DFT results

Task: estimate the r²SCAN+SOC result for Au4Ag4Sn (space group I4/mmm, no. 139) (remark: doubtful: it includes the strain energy of another functional's geometry).
Answer: energy of formation -0.05 eV per atom

Q: What does r2SCAN give for neutral interstitial O (O_{i}) in Zr4TaNb3N8 (space group Amm2, no. 38) (32-atom cell)?
A: The largest shift of a host atom is 0.330 Å.

Task: estimate the r2SCAN result for the (110) surface of BaSr4Ca (space group P4/mmm, no. 123) (10.0 Å film) (remark: doubtful: the cells may differ in a second way, such as a distortion that only some of them made, so their differences needn't come from the stated change).
Answer: work function 2.53 eV

Task: estimate the MACE-MPA-0 (machine-learned potential) result for LuBiO2 (space group R-3m, no. 166).
Answer: volume 17.6 Å³ per atom

Task: estimate the r²SCAN+rVV10 result for MnFeB2 (space group Amm2, no. 38).
Answer: net moment 1.10 μB per atom
In experiments on MnFeB2 (alloy, Pnma), the saturation moment per atom is 0.6816 μB (magnetometry).

Task: estimate the PBEsol+DMFT result for Ta3Mo (space group Fm-3m, no. 225).
Answer: largest lasting moment of a d shell in the paramagnet 0.086 μB, largest instantaneous moment of a d shell 1.747 μB and mass enhancement of the quasiparticles 1.024

Q: What does HSE06 give for neutral interstitial O (O_{i}) in In4Ga3AlSb8 (space group Cm, no. 8) (32-atom cell)?
A: The theoretical widest gap near the Fermi level is 0.350 eV and the theoretical gap between filled and empty levels is 0.350 eV.

Task: estimate the HSE06 result for Hf2PtPb (space group P4/mmm, no. 123).
Answer: density of states within about 0.4 eV of the Fermi level 0.712 states/eV per atom and energy of mixing from Hf3Pb and Pt3Pb in the Pm-3m structure -314.9 meV/atom